compound; space group; case; measured; method; remark; result
CdZnF4; Cmmm; -; -; DFT-PBEsol; -; heat of formation -2.2 eV/atom
monoclinic Mg2ZnO3 (magnesium zinc oxide); C2/m, #12; ε_biax = -2% in the (001) plane; -; rigid-ion Morse (force field); -; mean atomic volume 9 Å3/atom
tetragonal Mn3Co3GaGe (manganese cobalt gallium germanide); P4mm, #99; -; -; rSCAN; -; "DOS within ~0.2 eV of EF 0.795 states/eV per atom; spin polarisation near the Fermi level -16.07 %; highest spin magnetic moment among all atomic sites 2.903 Bohr magnetons"
cubic NaSbP2; Fd-3m, #227; -; -; DFT-PBE; -; theoretical E_gap 0.0 eV
rhombohedral LiFeC2O6; R32, #155; -; -; PBE+U; -; net magnetization 0.5 Bohr magnetons per atom
orthorhombic ordered Ta0.5Nb0.5P; Imm2, #44; ε_biax = -1.2% in the (010) plane; -; SevenNet-0 (machine-learned potential); -; "strain energy 3.750 meV/atom; mean in-plane normal stress in the tension-positive convention -3.166 GPa"
tetragonal ordered CuIn0.5Ga0.5Te2; I-4, #82; -; -; DFT-PBEsol; -; "D_calc 6.070 g/cc; mean nearest-neighbor separation 2.590 Å; a 6.077 Å; unit-cell edge length c 12.18 Å; mean Te-site bond distance (CN = 4) 2.637 Å"
monoclinic CdGaS2Cl; P2/m, #10; -; -; DFT (LDA); doubtful; "⟨ε∞⟩ 6.723; zero-frequency electronic refractive index (directional average) 2.593"
PtNiGe2; P21/m; -0.5% biaxial strain in the (001) plane; -; SCAN; -; mean atomic volume 14 Å3/atom
carbon (C); -; 2D sheet, εxx = +3%, other strain components zero, x ∥ shortest lattice vector; -; DFT-PBE; -; "strain energy 22.77 meV/atom; in-plane uniaxial stress (+ tensile, − compressive) 9.797 N/m"
hexagonal ordered In0.5Ga0.5S; P-6m2, #187; ε_biax = +0.75% in the (0001) plane; -; r²SCAN+D3(BJ); -; theoretical E_gap 1.3 eV
tetragonal Hf2Zr2NbN5 (hafnium zirconium niobium nitride); I4/mmm, #139; pressure: 2.5 GPa; -; rSCAN; -; DOS within ~0.2 eV of EF 0.296 states/eV per atom
orthorhombic germanium telluride (GeTe); Pnma, #62; -; GeTe (R3m): formation enthalpy = -32.64 kJ/mol (298 K); PET-OMAD-S (machine-learned potential); doubtful: it includes the strain energy of another functional's geometry; heat of formation -0.1 eV/atom
SnGeSi2O8; Pm; -; -; DFT-PBE; doubtful: it includes the strain energy of another functional's geometry; heat of formation -2.0 eV/atom
hexagonal MoVS4 (molybdenum vanadium sulfide); P-6m2, #187; uniaxial [1-100] strain of -1%; -; PBE+D3(BJ); -; mean transverse normal strain 0.180 %
Cu5Al3; P-6m2; -; -; DFT-r2SCAN; doubtful: it includes the strain energy of another functional's geometry; heat of formation -0.1 eV/atom
orthorhombic PtCoGeSi; Pmc21, #26; -; -; AM05; -; DOS within ~0.2 eV of EF 0.257 states/eV per atom
Si3C2Ge; Pm; -; -; DFT-PBEsol; -; DOS within ~0.4 eV of EF 0.128 states/eV per atom
trigonal RhPtP2F2; P3m1, #156; pressure: 1.5 GPa; -; LDA (VWN); -; DOS within ~0.2 eV of EF 0.393 states/eV per atom
indium(III) telluride (In2Te3); -; 2D sheet; -; PBE+D2; -; theoretical E_gap 0.0 eV
B1 lanthanum monoselenide; -; -; a = 6.067 Å (NaCl type (B1), powder, synchrotron x-ray diffraction); DFT-PBE; -; "D_calc 6.363 g/cc; mean nearest-neighbor separation 3.052 Å; a 6.104 Å; mean Se-site bond distance (CN = 6) 3.052 Å"
cubic BaZrO3; Pm-3m; -1% biaxial strain in the (111) plane; unstrained BaZrO3 (Pm-3m): volume = 14.73 Å³/atom (diffraction); optB88-vdW; -; mean atomic volume 15 Å3/atom
rhombohedral ordered Mg0.5Zn0.5O; R3m, #160; ε_biax = +1% in the (10-10) plane; -; rigid-ion Morse (force field); -; "strain energy 1.187 meV/atom; mean in-plane normal stress in the tension-positive convention 1.600 GPa"
hexagonal boron nitride (BN); P63/mmc, #194; ε_biax = +2.4% in the (0001) plane; BN (hexagonal (layered), P63/mmc): smallest direct gap = 6.42 eV (film, 300 K, photocurrent excitation spectroscopy); rVV10; -; theoretical lowest direct band-gap energy E_dir 3.421 eV